AlCuOs (P4/nmm) by SCAN -> mean density of states in a window of roughly ±0.2 eV centred on E_F 0.453 states/eV per atom
Cd3O5Sr2 (Immm) by DFT (r2SCAN) -> theoretical energy gap 0.00 eV
KLi2P (R3m) by DFT (PBEsol) -> incompressibility 24 GPa
GaInSe2 (R3m) by HSE06+D3(BJ) -> incompressibility 35 GPa
AlCuNbNi (P6_3mc), fixed ZrNiCuAl cell by r2SCAN+rVV10 -> mean density of states in a window of roughly ±0.2 eV centred on E_F 0.563 states/eV per atom
w-BN (P63mc) by GW (G0W0@PBEsol) -> theoretical energy gap 6.74 eV [lab value: BN (phase not stated): band gap 6.4 eV (300 K, indirect)]
LuS3Sc2 (P-3m1) by DFT-LDA -> formation energy from the elements -2.13 eV/atom
HgMgS3Zn (Imm2) by mTASK -> theoretical energy gap 2.67 eV
Ag3Pt2Sr (P6/mmm) by r2SCAN+SOC -> formation energy from the elements -0.29 eV/atom
BeCs4P2 (R-3m) by r2SCAN+D3(BJ)-ATM -> electron band mass 0.39 m_e
MgV5 (Cmmm) by hybrid DFT (HSE06) -> mean density of states in a window of roughly ±0.2 eV centred on E_F 0.588 states/eV per atom
CGe2Si2Sn (P3m1) by hybrid DFT (HSE06) -> theoretical energy gap 0.00 eV
Al2As3Ga2P (P3m1) by DFT (PBEsol) -> formation energy from the elements -0.40 eV/atom
AgAsO4Zn (I-4) by r2SCAN+D3(BJ)-ATM -> V/N 14.3 Å³ per atom
SiZn (Pnma) by DFT (r2SCAN) -> V/N 16.7 Å³ per atom
Na2BaSrSb2 (P-4m2) by DFT-LDA -> theoretical energy gap 1.17 eV
CuHf3Zn2 (P4/mmm) by AM05 -> theoretical energy gap 0.00 eV
AlCuTe2 (Pm), under an applied pressure of 0.5 GPa by r2SCAN+D3(BJ) (remark: without LO-TO splitting) -> highest Γ-point phonon frequency 355 cm^-1
CdAl2S4 (P-42m) by mTASK -> theoretical direct gap E_g,dir 4.377 eV [lab value: CdAl2S4 (I-4): band gap 3.94 eV (single crystal, 85 K, transmittance and reflectance)]
Mg2O5W (Cmcm) by rMS-RPBEl -> formation energy from the elements -2.28 eV/atom
Al4N3P (Cm), [010]–[100] shear strain: +0.75% by DFT (PBEsol) -> theoretical energy gap 0.24 eV
LaO3Y (P-6m2) by r2SCAN+D3(BJ) -> ⟨ε_∞⟩ 3.377, n_∞ (orientational average) 1.838, extraordinary minus ordinary refractive index 0.225
Mg2Se4TeZn3 (R3m), ε = -3.6% along [1-100], all other strain components zero by r2SCAN+D3(BJ) -> strain-induced change in total energy 9.435 meV atom⁻¹, uniaxial stress σ (positive in tension) -3.428 GPa
Zn3Mg3Se5Te (P3m1) by TASK -> electron band mass 0.21 m_e